Formula  Symmetry  Case  Method  Remark  Result  measured
Ga3As2Sb  P63mc  -  DFT-PBEsol  -  lowest zone-center optical phonon frequency (negative if imaginary) 31.07 cm-1; orientation-averaged phonon thermal conductivity at room temperature 17.41 W/m·K; lattice thermal conductivity κ<sub>⊥</sub> (normal to c) at room temperature 19.89 W/m·K; c-axis κ<sub>lat</sub> at room temperature 12.46 W/m·K; Tr(κ<sub>L</sub>)/3 at room temperature with zero isotopic mass variance 17.73 W/m·K  -
ZrHfAs<sub>2</sub>S<sub>2</sub>  Imm2  -  DFT-r2SCAN  -  lowest zone-center optical phonon frequency (negative if imaginary) 91.81 cm-1  -
AlAgMoTi  Pmmm  -  SevenNet-0 (machine-learned potential)  doubtful: it relaxed to a cell whose proportions differ from the given one's by over 8%  volume 16 Å³/atom  -
Ca2HgNAs  P4/mmm  on the lattice of Ca2HgNSb  DFT-HSE06  -  electronic density of states near the Fermi level (within about 0.2 eV) 0.174 states/eV per atom  -
SiSO  I212121  -  DFT-PBEsol  -  average ε<sub>∞</sub> 3.670; direction-averaged n(0) 1.916  -
SnMgSSe  C2/m  -  DFT-HSE06  -  maximum phonon frequency at Γ (simulation cell) 346.3 cm-1  -
Pt<sub>2</sub>YLa  Amm2  -  MACE-MPA-0 (machine-learned potential)  -  isotropic shear modulus μ (Hill approximation) 26.89 GPa; Hill-averaged Young's modulus 73.15 GPa; Poisson's ratio (Voigt–Reuss–Hill average) 0.360; polycrystalline longitudinal elastic wave velocity v<sub>l</sub> 3.399 km/s; S-wave velocity of the polycrystalline material 1.588 km/s; θ<sub>D</sub> from the mean sound velocity 184.4 K  -
AgPd<sub>6</sub>Pt  Fm-3m  -  GAM  -  volume 16 Å³/atom  -
NbAu  Cmme  -  DFT-HSE06  without LO-TO splitting  highest-frequency Γ mode without LO–TO splitting 243 cm-1  -
GaAlY<sub>4</sub>N<sub>6</sub>  C2/m  -  DFT-PBEsol  -  volume 13 Å³/atom  -
scandium niobate (ScNbO<sub>4</sub>)  Cmc2<sub>1</sub>  +2.4% biaxial strain in the (001) plane  HSEsol  -  lowest zone-center optical phonon frequency (negative if imaginary) -53.76 cm-1  -
Cd<sub>3</sub>SeTe<sub>2</sub>  P6<sub>3</sub>mc  -  SOGGA  -  formation energy per atom -0.4 eV/atom  -
LaTeF  P-6m2  -  DFT-PBEsol  -  C<sub>13</sub> 39.76 GPa; C<sub>33</sub> 123.8 GPa; C<sub>44</sub> 42.45 GPa; Poisson's ratio (Voigt–Reuss–Hill average) 0.274; polycrystalline longitudinal elastic wave velocity v<sub>l</sub> 4.399 km/s; S-wave velocity of the polycrystalline material 2.453 km/s  -
NbTaCa<sub>4</sub>N<sub>6</sub>  C2  -  mBEEF  doubtful: this method may have relaxed the cell to another structure than the given one  hole conductivity effective mass (directional harmonic mean) 1.124 m_0  -
Zn<sub>3</sub>BeS<sub>3</sub>Se  R3m  -  SevenNet-l3i5 (machine-learned potential)  -  formation energy per atom -0.8 eV/atom  -
VRhGe  F-43m  -  PET-OMat-S (machine-learned potential)  without LO-TO splitting  highest-frequency Γ mode without LO–TO splitting 254 cm-1  -
Sc<sub>2</sub>AgAsSe<sub>2</sub>  I-4m2  -  DD-r2SCANH  -  computed band-gap energy 2.1 eV  -
ZnIr<sub>2</sub>V  P4/mmm  -  DFT-r2SCAN  -  lattice parameter along the a axis 2.826 Å; cell length c 6.851 Å; mass per unit volume 15.20 g/cm3; mean nearest-neighbour distance 2.613 Å; shortest Zn–neighbor distance in the first coordination shell 2.670 Å; longest Zn bond length in the first coordination shell 2.826 Å  -
Zn<sub>3</sub>MgSTe<sub>3</sub>  Pmm2  -  DFT-r2SCAN  doubtful  hole conductivity effective mass (directional harmonic mean) 0.407 m_0  -
AlGa<sub>2</sub>PAs<sub>2</sub>  Cm  -  MS-PBEl  doubtful: it includes the strain energy of another functional's geometry  formation energy per atom -0.4 eV/atom  -
Hg<sub>3</sub>CdSTe<sub>3</sub>  Amm2  -  AM05  -  formation energy per atom -0.2 eV/atom  -
NiCo<sub>2</sub>Ru<sub>2</sub>  P2/m  -3% biaxial strain in the (001) plane, other dimensions held  CHGNet 0.3.0 (machine-learned potential)  -  lowest zone-center optical phonon frequency (negative if imaginary) 51.87 cm-1  -
AgBiOTe  P4/nmm  +0.75% shear strain between [001] and [110]  DFT-HSE06  -  computed band-gap energy 0.6 eV  -
ZnHg<sub>3</sub>Se<sub>2</sub>STe  Cm  -  DFT-PBEsol  -  isotropic shear modulus μ (Hill approximation) 15.96 GPa; Hill-averaged Young's modulus 43.45 GPa; maximum phonon frequency at Γ (simulation cell) 268.5 cm-1; ΔH<sub>mix</sub> relative to Hg<sub>3</sub>ZnS<sub>3</sub>Te (R3m) and Hg<sub>3</sub>ZnSe<sub>3</sub>Te (R3m) 2.206 meV/atom; Poisson's ratio (Voigt–Reuss–Hill average) 0.362; polycrystalline longitudinal elastic wave velocity v<sub>l</sub> 3.147 km/s  -
Sr3SiO5  I4/mcm  -  r2SCAN+D3(BJ)  -  volume 14 Å³/atom  Sr3SiO5 (P4/ncc): volume = 14.32 Å³/atom (diffraction)
PbPtO4  I41md, #109  -  DFT-HSE06  -  mass per unit volume 10.60 g/cm3; mean nearest-neighbour distance 2.007 Å; lattice parameter along the a axis 6.673 Å; cell length c 6.561 Å; Pb-site bond length averaged over the 6 nearest neighbours 2.132 Å  -
VRbTe<sub>3</sub>  C222<sub>1</sub>  -  DFT-r2SCAN  -  formation energy per atom -0.7 eV/atom  -
TlRbS<sub>2</sub>  P-6m2  -  PET-OMat-S (machine-learned potential)  -  C<sub>44</sub> 7.65 GPa; Poisson's ratio (Voigt–Reuss–Hill average) 0.341; polycrystalline longitudinal elastic wave velocity v<sub>l</sub> 2.332 km/s; S-wave velocity of the polycrystalline material 1.145 km/s; θ<sub>D</sub> from the mean sound velocity 118.5 K  -
W<sub>2</sub>Zr<sub>2</sub>C<sub>3</sub>  Imm2  on the lattice of Ti2W2C3  DFT (LDA)  -  electronic density of states near the Fermi level (within about 0.2 eV) 0.381 states/eV per atom  -
TiSrF<sub>5</sub>  C2/c  at 4.5 GPa  DFT-r2SCAN  -  magnetic moment 0.1 Bohr magnetons per atom  -
CsSnH  Ama2  -  BEEF-vdW  -  lowest zone-center optical phonon frequency (negative if imaginary) 33.75 cm-1  -
CaCs<sub>2</sub>O<sub>2</sub>  P-3m1  -  DFT-r2SCAN  -  lowest zone-center optical phonon frequency (negative if imaginary) 43.62 cm-1; orientation-averaged phonon thermal conductivity at room temperature 2.219 W/m·K; lattice thermal conductivity κ<sub>⊥</sub> (normal to c) at room temperature 3.053 W/m·K; c-axis κ<sub>lat</sub> at room temperature 0.549 W/m·K; Tr(κ<sub>L</sub>)/3 at room temperature with zero isotopic mass variance 2.219 W/m·K  -